Th₃Si₂ (P4/mbm) | DFT-r2SCAN | average volume per atom 25.7 Å³ per atom; vs experimental value: volume 25.50 Å³/atom (diffraction)